Computed values

r²SCAN gives Ti<sub>9</sub>S<sub>2</sub> (I4<sub>1</sub>/amd) a magnetization of 0.033 T and a spin polarization at the Fermi level of -6 %.
r2SCAN+U gives Co<sub>2</sub>Fe<sub>3</sub>Sb(PO<sub>4</sub>)<sub>6</sub> (P1) a magnetization of 0.027 T.
r2SCAN+rVV10 gives K<sub>3</sub>NpTi<sub>2</sub>Te<sub>6</sub> (C2/m) a magnetization of 0.18 T.
r2SCAN+U predicts that La2MnSbO7 (Imma) has a magnetization of 0.31 T.
r²SCAN gives CoNi (R-3m) a magnetization of 1.39 T and a spin polarization at the Fermi level of -73 %. As measured, CoNi (alloy, Fm-3m) has a saturation moment per atom of 1.235 μB (magnetic induction).
r²SCAN predicts that Gd<sub>4</sub>IrIn (F-43m) has a magnetization of 0.25 T and a spin polarization at the Fermi level of 1 %.
r²SCAN predicts that NiAgAu (P4/nmm) has a magnetization of 0.17 T and a spin polarization at the Fermi level of -53 %.
r²SCAN predicts that NiPt3 (P4/mmm) has a magnetization of 0.41 T and a spin polarization at the Fermi level of -36 %.